{"formula": "scandium gallium oxide Sc3GaO6", "sg": "R3", "case": "biaxially strained by -1.5% in the (11-20) plane", "xc": "vdW-DF", "remark": "doubtful", "electron effective mass [m_e]": 1.91}
{"formula": "EuGa2S2Se2", "sg": "Pm", "case": "biaxially strained by -1.5% in the (001) plane", "xc": "PET-OMat-S (machine-learned potential)", "volume [Å³/atom]": 24.9}
{"formula": "lead tantalum oxide PbTa2O6", "sg": "Pnma", "case": "uniaxially strained by +1.6% along [001]", "xc": "PBEsol", "remark": "doubtful", "hole mass (harmonic mean over directions) [m_e]": 0.920}
{"formula": "titanium molybdenum chromium boride TiMo2CrB4", "sg": "Amm2", "case": "biaxially strained by +2% in the (100) plane", "xc": "r2SCAN", "magnetic moment [μB/atom]": 0.25}
{"formula": "ruthenium oxide RuO2", "sg": "P4_2/mnm", "xc": "GFN1-xTB (tight binding)", "volume [Å³/atom]": 10.6, "experiment": "volume 10.45 Å³/atom (diffraction)"}
{"formula": "intermetallic TiTaNbRu9", "sg": "P4mm", "xc": "PBE", "formation energy [eV/atom]": -0.16}
{"formula": "cobalt nickel silicide CoNi4Si10", "sg": "I4/m", "case": "biaxially strained by +2% in the (001) plane", "xc": "PBEsol", "density of states within about 0.4 eV of the Fermi level [states/eV per atom]": 0.242, "mean in-plane stress, positive in tension [GPa]": 3.047}
{"formula": "lead tin titanium oxide Pb2SnTiO6", "sg": "Fm-3m", "xc": "PBEsol", "volume [Å³/atom]": 12.8}
{"formula": "ordered Al0.25In0.5Ga0.25As0.5Sb0.5", "sg": "Pmm2", "xc": "r2SCAN", "remark": "doubtful: it includes the strain energy of another functional's geometry", "formation energy [eV/atom]": -0.31}
{"formula": "yttrium niobium oxide YNbO4", "sg": "P2_1", "xc": "PBE", "calculated smallest direct gap [eV]": 2.881, "experiment": "YNbO4 (C2/c): band gap 4.4 eV (transmittance)"}
{"formula": "indium gallium aluminum nitride InGaAlN3", "sg": "P3m1", "case": "biaxially strained by +1.5% in the (11-20) plane", "xc": "SCAN", "energy relative to the unstrained cell [meV/atom]": 6.294, "mean in-plane stress, positive in tension [GPa]": 6.852}
{"formula": "Mg6ZnS7", "sg": "R-3m", "case": "-2% uniaxial strain along [0001]", "xc": "PET-OMat-S+D3(BJ) (machine-learned potential)", "energy relative to the unstrained cell [meV/atom]": 2.925, "uniaxial stress, positive in tension [GPa]": -2.696}
{"formula": "zirconium niobium nitride ZrNbN2", "sg": "Pmm2", "xc": "WC", "density of states within about 0.2 eV of the Fermi level [states/eV per atom]": 0.523, "mean Fermi velocity [10⁵ m/s]": 3.356}
{"formula": "Mn2CoBGe", "sg": "I4/mcm", "xc": "PBE", "magnetic moment [μB/atom]": 0.45}
{"formula": "In3AlPAs3", "sg": "P3m1", "xc": "LDA", "formation energy [eV/atom]": -0.27}
{"formula": "niobium molybdenum sulfide NbMoS4", "sg": "P-3m1", "case": "biaxially strained by +1.6% in the (0001) plane", "xc": "LDA", "calculated band gap [eV]": 0.00}